Calculated properties

ordered Al2Hf0.5Ti0.5O5 (Amm2, #38)
functional: r2SCAN
volume: 11 Å³ per atom

ZnHg2PbS4 (Pmm2, #25)
functional: rVV10
volume: 27 Å³ per atom

ScZn2 (P-62m)
functional: PBEsol
volume: 17 Å³ per atom

Cu2MgGeTe4 (I-42m, #121)
functional: LDA
volume: 27 Å³ per atom

Pb4CGe3 (P-4m2, #115), (001) plane strained biaxially by +3%
functional: r2SCAN
volume: 29 Å³ per atom

Ba3Sb2O8 (R-3m, #166)
functional: r2SCAN+rVV10
volume: 17 Å³ per atom

Ga6P3As2Sb (Pmm2, #25)
functional: HSEsol
volume: 22 Å³ per atom

CClN (Pmmn, #59), at p = 3 GPa
functional: rVV10
volume: 16 Å³ per atom
lab value: CClN (Pmmn) at ambient pressure: volume = 21.63 Å³/atom (diffraction)

Pt2FeTi (Fmmm, #69)
functional: BEEF-vdW
volume: 15 Å³ per atom

W5Ti3 (Cmmm, #65)
functional: PET-OMat-S (machine-learned potential)
volume: 16 Å³ per atom

ZnMg2O3 (Immm, #71), at p = 8 GPa
functional: PBEsol
volume: 9 Å³ per atom

orthorhombic silver aluminate, (001) plane strained biaxially by -3.6%
functional: PET-OMat-S (machine-learned potential)
volume: 13 Å³ per atom
lab value: unstrained AgAlO2 (Pna21): volume = 12.73 Å³/atom (diffraction)